Calculated properties

[GLLB-SC] Ga₂AlN₃ (No. 156), under 6 GPa: calculated band-gap energy = 4.1 eV [experiment: Ga2AlN3 (alloy, P63mc): band gap 4.09 eV (film, photoluminescence peak)]
[hybrid DFT (HSE06)] rocksalt gallium monoarsenide: calculated band-gap energy = 0.0 eV [experiment: GaAs (phase not stated): band gap 1.43 eV (near room temperature)]
[LAK] GeSi₄C (No. 156): calculated band-gap energy = 0.0 eV
[DFT (r2SCAN)] ordered Ta₀.₅Nb₀.₅N (No. 187), under 6 GPa: calculated band-gap energy = 0.0 eV
[GW (G0W0 from PBE)] Cs2AgGaF6 (Fm-3m): calculated band-gap energy = 5.6 eV
[HSE06@PBE] ordered Ga₀.₅Al₀.₅N (No. 156), ε_biax = +2% in the (0001) plane, all other strains zero: calculated band-gap energy = 3.3 eV
[DFT (PBEsol)] ordered Ge₀.₂₅Si₀.₇₅ (No. 8), (001) biaxial strain, ε = -1%: calculated band-gap energy = 0.3 eV
[DFT (r2SCAN)] NbNiCu2 (F-43m): calculated band-gap energy = 0.0 eV
[hybrid DFT (HSE06)] rutile titanium(IV) oxide (No. 136): calculated band-gap energy = 3.3 eV [experiment: band gap 3.05 eV (rutile, approximate)]
[GW (G0W0 from PBE)] Be₂YN₂Cl (No. 187), (0001) biaxial strain, ε = -1.6%: calculated band-gap energy = 2.5 eV
[DFT (PBE)] ScPb2TaO6 (Amm2): calculated band-gap energy = 2.9 eV
[DFT (PBEsol)] α-Si3N4 (P31c): calculated band-gap energy = 4.5 eV [experiment: optical gap 5.6 eV (powder, diffuse reflectance edge)]